Computed values

Li15Mg3N7 (P3m1) by DFT (r2SCAN) => density 2.01 g cm⁻³, E_compound − E_competing phases 14 meV per atom
FeGa (R-3m) by DFT (r2SCAN) => bulk modulus K 130 GPa
Al2TeSe2 (Cc), (201) surface by r2SCAN+rVV10 => specific surface energy 0.45 J m-2
B2Mn5Si (I4/mcm) by DFT (r2SCAN) => shear modulus of elasticity 135 GPa, elastic modulus 317 GPa
BO3RbSr (P213) by an estimate of Ce³⁺'s light (r2SCAN+U ΔSCF and a learned potential's force constants) => predicted Stokes shift ΔS of the Ce³⁺ activator 0.29 eV, predicted full width at half maximum of each of the two Ce³⁺ emission sub-bands at room temperature 235 meV
O2RbSc9Zr4 (P-6m2) by DFT (r2SCAN) (remark: the magnetic order is undecided) => largest atom-resolved magnetic moment 0.49 Bohr magnetons, magnetisation μ_0M 0.10 T, magnitude of the spin polarisation P at the Fermi energy 17 %, E(lowest non-FM order) − E(FM) 0.0 meV per magnetic atom
Ni2OsTe6 (P-31m), (0001) surface by the study of adsorption in HSE06+D4 (starting from r2SCAN's structures) => HSE06+D4 adsorption energy of hydrogen -0.44 eV, HSE06+D4 adsorption energy of sulfur 0.38 eV, hydrogen adsorption energy minus sulfur adsorption energy using HSE06 with the D4 dispersion correction -0.82 eV
Ag2Zn2Zr3 (I4/mmm) by DFT (r2SCAN) => bulk modulus K 116 GPa
Na4P2Se6 (P-1) by r2SCAN+rVV10 => density 3.34 g cm⁻³, cohesion energy 3.14 eV/atom
defect chalcopyrite Ga2MnS4 by hybrid DFT (HSE06) => computed direct band gap 3.52 eV, computed band gap including spin-orbit coupling 3.52 eV [measured: band gap = 3.47 eV (single crystal, in the basal plane, spectroscopic ellipsometry), band gap = 3.75 eV (single crystal, along c, spectroscopic ellipsometry)]
CrHfNb10Te16 (Pm) by DFT (r2SCAN) => ΔE_f -0.55 eV/atom
MgZr12C8O8 (R-3m) by DFT (r2SCAN) => magnetic moment per atom 0.00 Bohr magnetons per atom
Al2Au5Mg2PdZn2 (P-3m1), (11-20)-oriented surface by DFT (r2SCAN) => workfunction 4.48 eV
Pt5InSi (P4/mmm) by DFT (r2SCAN) => density 16.69 g cm⁻³, E_compound − E_competing phases -5 meV per atom, cohesion energy 5.67 eV/atom, total DOS at the Fermi energy 0.41 per eV per atom
Ta26C27 (Fm-3m), (100) surface by DFT (r2SCAN) => specific surface energy 1.50 J m-2
Ge2Sb4Sr3 (P21/c) by DD-r2SCANH with spin-orbit coupling => computed bandgap 1.00 eV
MgPt2Al2 (I4/mmm) by DFT-PBEsol => bulk modulus K 124 GPa
As2Li3O9Sb (P-3), (0001)-oriented surface by band alignment in G0W0 (on r2SCAN's bands) => E_vac − E_VBM at the G0W0 level 8.42 eV, electron affinity χ of the lowest-energy surface from G_0W_0 2.24 eV
Ga2InTe3 (C2/m) by r2SCAN+rVV10 => E_compound − E_competing phases 33 meV per atom
AlCsMo2O8 (P-3m1), (0001)-oriented surface by r2SCAN+rVV10 => depth of the valence band maximum below the vacuum level in semilocal DFT 6.19 eV, EA (semi-local DFT) 1.83 eV
C15GeSi14 (Cm) by r2SCAN+rVV10 => elastic modulus 462 GPa
Ba3Sr2Sc4NbO13 (P4/mmm) by DFT (r2SCAN) => density 5.29 g cm⁻³, E_compound − E_competing phases 47 meV per atom, cohesion energy 6.38 eV/atom, total DOS at the Fermi energy 0.08 per eV per atom
ordered Y5GaTe0.5S3.5 (Pm), (301)-oriented surface by DFT-PBEsol => specific surface energy 0.71 J m-2
Al3Co4Ga2Pd (P4/mmm) by DFT (r2SCAN) => magnetic moment per atom 0.00 Bohr magnetons per atom